{"compound": "orthorhombic GdInO3", "method": "HSE06", "theoretical Eg (direct) [eV]": 4.23}
{"compound": "LaZnFeSnO6", "space_group": "Pc", "method": "HSE06", "theoretical Eg (direct) [eV]": 3.96, "theoretical electronic band gap Eg with SOC included [eV]": 3.92}
{"compound": "C14H14N4O7", "space_group": "P21", "method": "HSE06", "theoretical Eg (direct) [eV]": 2.61, "theoretical electronic band gap Eg with SOC included [eV]": 2.61}
{"compound": "Na3NdBi2S6", "space_group": "C2/m", "method": "r2SCAN", "remark": "4f levels left out", "theoretical Eg (direct) [eV]": 2.73}
{"compound": "Cs2TlTiOF5", "space_group": "I4mm", "method": "HSE06", "theoretical Eg (direct) [eV]": 5.08, "theoretical electronic band gap Eg with SOC included [eV]": 5.04, "theoretical smallest same-k valence-to-conduction gap with SOC [eV]": 5.04}
{"compound": "C16H13N3", "space_group": "P-1", "method": "HSE06", "theoretical Eg (direct) [eV]": 2.71, "theoretical electronic band gap Eg with SOC included [eV]": 2.66}
{"compound": "C13H9IN2O2", "space_group": "P-1", "method": "HSE06", "theoretical Eg (direct) [eV]": 2.78, "theoretical electronic band gap Eg with SOC included [eV]": 2.72, "theoretical smallest same-k valence-to-conduction gap with SOC [eV]": 2.72}
{"compound": "CaTiVO5", "space_group": "C2/c", "method": "HSE06", "theoretical Eg (direct) [eV]": 1.85}
{"compound": "Ce2PuTaN5", "space_group": "Cmc21", "method": "HSE06", "theoretical Eg (direct) [eV]": 0.94}
{"compound": "RuAs4", "space_group": "P2_1/c", "method": "r2SCAN", "theoretical Eg (direct) [eV]": 0.52}
{"compound": "FrRb(O2)2", "space_group": "C2/m", "method": "r2SCAN", "theoretical Eg (direct) [eV]": 0.52, "theoretical electronic band gap Eg with SOC included [eV]": 0.33}
{"compound": "Mg6VO8", "space_group": "Fm-3m", "method": "HSE06", "theoretical Eg (direct) [eV]": 2.76}
{"compound": "orthorhombic inverse perovskite Sr3SiO", "lab value": "band gap 0.84 eV (powder, diffuse reflectance)", "method": "HSE06", "theoretical Eg (direct) [eV]": 0.70, "theoretical electronic band gap Eg with SOC included [eV]": 0.70}
{"compound": "Rb2TlMn2Cl7", "space_group": "I4/mmm", "method": "HSE06", "theoretical Eg (direct) [eV]": 5.42, "theoretical electronic band gap Eg with SOC included [eV]": 4.96}
{"compound": "Hf3Pd3Sb4", "space_group": "I-43d", "method": "HSE06", "theoretical Eg (direct) [eV]": 1.26, "theoretical electronic band gap Eg with SOC included [eV]": 0.95, "theoretical smallest same-k valence-to-conduction gap with SOC [eV]": 1.15}
{"compound": "C8H12ClNO2", "space_group": "Cc", "method": "HSE06", "theoretical Eg (direct) [eV]": 4.12, "theoretical electronic band gap Eg with SOC included [eV]": 4.12}